DFT results

| Formula | Symmetry | Case | Functional | Result | experiment |
|---|---|---|---|---|---|
| orthorhombic Sr2CuFeO4 | Fmmm, no. 69 | - | DFT-PBE | enthalpy of formation -1.9 eV atom⁻¹ | - |
| YNbO4 | I41/amd | - | a learned potential, at 300 K with vibrations, on a structure that the potential relaxed and DFT didn't | volume at 300 K from a machine-learned potential including vibrational effects 14.49 Å3/atom | YNbO4 (C2/c): volume 12.22 Å³/atom (diffraction) |
| orthorhombic La6Ni4O13 | Amm2, no. 38 | - | r2SCAN+U | volume per atom 13 Å3/atom | - |
| triclinic PBr4Cl5 | P1, no. 1 | - | r2SCAN+D4 | enthalpy of formation -0.5 eV atom⁻¹ | - |
| hexagonal Ti2SF | P-6m2, no. 187 | - | DFT-PBE | bulk modulus K 102 GPa | - |
| monoclinic Na2NiTiO4 | P2/m, no. 10 | - | r2SCAN+U | volume per atom 10 Å3/atom | - |
| rhombohedral CaMnCl6 | R3, no. 146 | - | r2SCAN+U | magnetic moment per atom 0.4 Bohr magnetons per atom | - |
| tetragonal PrAgS2 | P-421m, no. 113 | - | DFT-r2SCAN | volumetric mass density 5.32 g/cc; E_hull (compound itself excluded from the hull) 30 meV/atom | - |
| orthorhombic CsFeO2 | Pnma, no. 62 | - | r2SCAN+U | enthalpy of formation -1.8 eV atom⁻¹ | - |
| LiCrBr3 | R3c | - | r2SCAN+rVV10 | maximum atomic magnetic moment μ_max 3.65 μB; magnetic polarization J 0.40 T; magnitude of the spin polarisation P at the Fermi energy 100 %; energy advantage of parallel spin alignment over the best alternative arrangement 8 meV per magnetic atom | - |
| trigonal CuInP2Se6 | P-31c, no. 163 | - | DFT-r2SCAN | volume per atom 25 Å3/atom | - |
| monoclinic AgPtF6 | C2/c, no. 15 | - | DFT-r2SCAN | volume per atom 14 Å3/atom | - |
| tetragonal LiCoCrO4 | P4122, no. 91 | - | DFT-r2SCAN | volume per atom 9 Å3/atom | - |
| Cu6CoO8 | Fm-3m | - | DFT-r2SCAN | volumetric mass density 5.20 g/cc; E_hull (compound itself excluded from the hull) 72 meV/atom; cohesive energy of the solid 4.15 eV atom⁻¹; density of states at the Fermi level 0.36 per eV per atom | - |
| orthorhombic NaAlF4 | Cmcm, no. 63 | - | DFT-HSE06 | calculated smallest direct gap 9.11 eV; volumetric mass density 2.90 g/cc; E_hull (compound itself excluded from the hull) -4 meV/atom | - |
| tetragonal CrZnAl2 | I4/mmm, no. 139 | - | DFT-r2SCAN | volume per atom 15 Å3/atom | - |
| Pb2O3 | R-3c | gap: HSE06, wavelength: 589, thickness: 500 | DFT-r2SCAN | calculated Kane energy at the minimum direct band gap 1.36 eV | - |
| cubic VFe3 | Fm-3m, no. 225 | - | DFT-r2SCAN | enthalpy of formation -0.1 eV atom⁻¹ | - |
| Na2ZnSi | Cmcm | - | DFT-PBE | volumetric mass density 2.51 g/cc; E_hull (compound itself excluded from the hull) -27 meV/atom; cohesive energy of the solid 2.01 eV atom⁻¹; density of states at the Fermi level 0.07 per eV per atom | - |
| orthorhombic Li2ReO4 | Cmce, no. 64 | - | DFT-r2SCAN | enthalpy of formation -2.0 eV atom⁻¹ | - |
| orthorhombic Cs2Co2O5 | Cmce, no. 64 | - | DFT-r2SCAN | volumetric mass density 4.14 g/cc; E_hull (compound itself excluded from the hull) 79 meV/atom; cohesive energy of the solid 4.11 eV atom⁻¹ | - |
| YbAlSi | P-6m2 | - | DFT-r2SCAN | volumetric mass density 6.16 g/cc; cohesive energy of the solid 3.97 eV atom⁻¹; density of states at the Fermi level 0.525 per eV per atom | - |
| cubic MnRuAl2 | Fm-3m, no. 225 | - | DFT-r2SCAN | bulk modulus K 152 GPa | - |
| kotoite-type Ni3(BO3)2 | - | - | DFT-HSE06 | band gap narrowing due to parallel spin alignment (HSE06) 0.76 eV; FM-state bandgap (HSE06) 4.14 eV | - |
| monoclinic Sc3Co | C2/m, no. 12 | - | DFT-PBEsol | magnetic moment per atom 0.0 Bohr magnetons per atom | - |
| TiOsP | P-62m | - | DFT-PBEsol | volume per atom 14 Å3/atom | - |
| cubic BaCO3 | P213, no. 198 | - | DFT-PBE | volumetric mass density 4.06 g/cc; E_hull (compound itself excluded from the hull) 63 meV/atom; cohesive energy of the solid 6.05 eV atom⁻¹ | BaCO3 (Pnma): density 4.3 g/cm³ (288 K) |
| orthorhombic SiNCl | Pca21, no. 29 | - | rev-vdW-DF2 | volume per atom 18 Å3/atom | - |
| tetragonal Fe2Pt2Al | I4/mmm, no. 139 | - | DFT-r2SCAN | volumetric mass density 12.85 g/cc; E_hull (compound itself excluded from the hull) 56 meV/atom; cohesive energy of the solid 5.40 eV atom⁻¹; density of states at the Fermi level 0.51 per eV per atom | - |
| tetragonal CsFeSbAs | I4/mmm, no. 139 | - | r2SCAN+rVV10 | volume per atom 30 Å3/atom | - |
| V6Ni16Si7 | Fm-3m | double counting: fixed, kelvin: 600 | PBEsol+DMFT at 600 K with a fixed double counting | DMFT magnetic-ion character of the band-edge states (lesser of the two edge values, 0 if there is no gap or a broad band defines it) 0.0 % | - |
| monoclinic CuPtSbS3 | P21, no. 4 | - | DFT-r2SCAN | enthalpy of formation -0.3 eV atom⁻¹ | - |